According to DFT-LDA, tetragonal Si$_2$Th$_3$ (space group P4/mbm) has a DOS near E$_F$ (about ±0.2 eV) of 0.858 states/eV per atom. According to r2SCAN meta-GGA, InAl2PAs2 (space group Imm2) has a ΔE$_f$ of -0.55 eV/atom. At the optB86b-vdW level, TaMoC2 (space group P4/mmm) shows a ΔE$_f$ of -0.30 eV/atom. According to r2SCAN meta-GGA, orthorhombic Ba$_2$O$_9$SrTi$_3$ (space group Cmmm) (+1.2% [100] uniaxial strain) has a calculated min. direct gap of 2.351 eV. According to DFT-LDA, tetragonal As$_2$BaHg$_2$ (space group I4/mmm) has a DOS near E$_F$ (about ±0.2 eV) of 0.368 states/eV per atom. At the rSCAN level, NiAs-type magnesium selenide shows an average volume per atom of 20.4 Å^3/atom. According to DFT (PBEsol), PbIn2O4 (space group Ama2) (+0.75% shear strain between [001] and [010]) has a strain energy per atom of 0.040 meV atom⁻¹ and a shear stress σ$_s$ of 0.083 GPa. At the DFT (PBE) level, cubic KLaO$_6$Zr$_2$ (space group Fm$\bar{3}$m) shows a density ρ of 5.251 g cm⁻³, a mean nearest-neighbour distance of 2.254 Å, a lattice parameter a of 8.327 Å and a minimum distance from Zr to any other atom of 2.082 Å. According to PBE+D3(BJ), TaWP2Cl2 (space group P-6m2) has an average volume per atom of 17.3 Å^3/atom. According to r2SCAN meta-GGA, tetragonal ordered Cd$_{0.8}$Hg$_{0.2}$Te (space group I$\bar{4}$) has a calculated min. direct gap of 0.927 eV. In the lab, Cd0.8Hg0.2Te (alloy, F-43m) shows a band gap of 1.05 eV (300 K, optical transmission). According to DFT (PBEsol), hexagonal Co$_3$Ge$_2$ (space group P$\bar{6}$m2) (+1.5% [0001] uniaxial strain) has a DOS near E$_F$ (about ±0.2 eV) of 0.988 states/eV per atom, a DOS spin polarization near E$_F$ of -34.78 %, a highest spin moment of any atom of 0.797 μB, a strain energy per atom of 2.761 meV atom⁻¹ and a uniaxial stress σ (positive in tension) of 4.504 GPa. According to DFT-LDA, TiSrO2Se (space group Pmm2, orthorhombic) (at 2.5 GPa) has a lattice parameter a of 3.808 Å, a lattice parameter b of 4.772 Å, a length of lattice vector c of 4.425 Å, a density ρ of 5.089 g cm⁻³, a mean nearest-neighbour distance of 2.146 Å and a shortest O–X distance (X in the first shell) of 1.725 Å. According to DFT (PBEsol), B1 indium nitride has an average volume per atom of 12.5 Å^3/atom. Measurements on InN (P63mc) find a volume of 15.39 Å³/atom (diffraction). According to DFT (PBE), tetragonal AlN$_3$Sc$_2$ (space group I4/mmm) ((110) biaxial strain, ε = +2.4%) has an average volume per atom of 11.0 Å^3/atom. At the DFT (PBEsol) level, hexagonal GaGeY (space group P$\bar{6}$2m) (cell parameters taken from YGaPb) shows a mean nearest-neighbour distance of 2.807 Å and a mean distance d$_{avg}$ of the 4 nearest atoms from the Ge site of 2.910 Å. At the revPBE+D3(BJ) level, monoclinic ordered Ge$_{0.25}$Si$_{0.75}$O$_2$ (space group C2/m) ((100) biaxial strain, ε = -0.5%) shows an average electron effective mass of 0.45 m₀. At the rigid-ion Morse (force field) level, orthorhombic Ba$_4$O$_{10}$Ti$_3$ (space group Cmce) (at 3 GPa) shows an average volume per atom of 13.6 Å^3/atom. According to DFT (PBE), zinc-blende ZnSe (space group F-43m) (+2% biaxial strain in the (111) plane) (remark: doubtful) has a low-frequency dielectric constant of 11.4. In the lab, unstrained ZnSe (F-43m) shows a static permittivity of 9.2 (300 K). According to r2SCAN meta-GGA, cubic cesium thallium trichloride (CsTlCl$_3$) (space group Fm$\bar{3}$m) (+1% [110] uniaxial strain) has a density ρ of 4.230 g cm⁻³, a mean nearest-neighbour distance of 2.906 Å, a shortest Cl–X distance (X in the first shell) of 2.604 Å, a longest Cl bond length in the first coordination shell of 2.980 Å and a ⟨ε$_⊥$⟩ of -0.379 %. According to SevenNet-l3i5+D3(BJ) (machine-learned potential), AlGaIn6N8 (space group Pm, No. 6) (-1.5% biaxial strain in the (001) plane) has an average volume per atom of 14.3 Å^3/atom. At the SCAN level, Li2TaNbO6 (space group C2) (+1% biaxial strain in the (100) plane) shows an average electron effective mass of 2.41 m₀. At the LDA (VWN) level, VS2 (space group P-3m1) shows a DOS near E$_F$ (about ±0.2 eV) of 0.681 states/eV per atom and an avg. Fermi velocity v$_F$ of 3.453 10⁵ m/s. At the DFT (PBE) level, orthorhombic MnNi$_2$Pt (space group Pmmm) (-0.5% [001] uniaxial strain) shows an average volume per atom of 12.8 Å^3/atom. At the DFT (PBEsol) level, trigonal Cl$_3$K$_2$Na (space group P$\bar{3}$m1) ((0001) biaxial strain, ε = -0.75%) shows a strain energy per atom of 0.429 meV atom⁻¹ and an average of the two in-plane principal stresses (tension taken as positive) of -0.236 GPa.